Lattice constant a: calculated and measured

Mn2FeWO6 (R3): calculated: r2SCAN meta-GGA 5.223 Å | measured: 5.297 Å (polycrystal, 295 K, synchrotron powder XRD)
MnTe (P63/mmc): calculated: DFT (PBEsol) 3.988 Å | measured: 4.12 Å (NiAs type); 4.155 Å (diffraction); 4.132 Å (NiAs type); 4.15 Å (hexagonal)
spinel LiTi2O4 (Fd-3m): calculated: SCAN 8.368 Å; DFT-LDA 8.261 Å; vdW-DF3-opt2 8.378 Å; r2SCAN0 8.407 Å; DFT (PBEsol) 8.358 Å; optB86b-vdW 8.386 Å; r2SCAN meta-GGA 8.383 Å; DFT (PBE) 8.44 Å | measured: 8.403 Å (normal spinel, powder x-ray diffraction)
Sr3B2O6 (R-3c): calculated: r2SCAN meta-GGA 9.075 Å; HSE06 hybrid DFT 9.025 Å | measured: 9.043 Å (diffraction)